Task: estimate the PET-OMat-S (machine-learned potential) result for fluorite-type PtGa$_2$.
Answer: V/N 18.2 Å^3/atom
Measurements on it find a volume of 17.21 Å³/atom (diffraction).

Q: What does PET-MAD-S 1.6 (machine-learned potential) give for Al2 Nb1 in P6/mmm?
A: The V/N is 16.1 Å^3/atom.

Task: estimate the GGA-PBEsol result for TiP-type HfP in P6$_3$/mmc.
Answer: V/N 17.5 Å^3/atom

Q: What does LDA give for delta2-MoN (ε_[0001] = +2.4%, uniaxial)?
A: The V/N is 9.8 Å^3/atom.
As measured, unstrained MoN (P63mc) has a volume of 10.01 Å³/atom (diffraction).

Task: estimate the GGA-PBE result for Sc5Co3Pt6Al7 in P-6.
Answer: V/N 16.4 Å^3/atom

Task: estimate the GGA-PBE result for Co2 Hf1 Si2 in I4/mmm.
Answer: V/N 13.3 Å^3/atom

Task: estimate the r2SCAN+rVV10 result for In5 P3 Sb2 in Cm (biaxial ε$_∥$ = +3.6%, (001) plane).
Answer: V/N 30.0 Å^3/atom

Q: What does GGA-PBE give for B2 C4 Ni3 Tm2 in Cmmm?
A: The V/N is 9.6 Å^3/atom.

Task: estimate the GGA-PBE result for Mo1 O8 Pb2 W1 in I$\bar{4}$.
Answer: V/N 15.6 Å^3/atom

Q: What does r²SCAN give for Ge5 Si1 Sn4 in Imm2 (ε_[010] = +3%, uniaxial)?
A: The V/N is 27.7 Å^3/atom.

Task: estimate the MACE-MPA-0 (machine-learned potential) result for Al1 Ga1 P2 in Cm (biaxial ε$_∥$ = +2%, (010) plane).
Answer: V/N 21.5 Å^3/atom

Task: estimate the GGA-PBEsol result for Ni3 Pd1 in Cmmm (biaxial ε$_∥$ = -1.2%, (100) plane).
Answer: V/N 11.4 Å^3/atom

Task: estimate the GGA-PBEsol result for Al1 C2 Nb1 in P6$_3$mc.
Answer: V/N 12.9 Å^3/atom

Q: What does MACE-MPA-0 (machine-learned potential) give for Cu3Au-type Pt$_3$Sn (under 7.5 GPa)?
A: The V/N is 16.1 Å^3/atom.
In experiments on Pt3Sn (Pm-3m) at ambient pressure, the volume is 16.00 Å³/atom (diffraction).

Task: estimate the GGA-PBEsol result for CuPt-ordered In$_2$AsSb.
Answer: V/N 31.4 Å^3/atom

Q: What does GGA-PBEsol give for Cu2AsF in P-4m2?
A: The V/N is 14.6 Å^3/atom.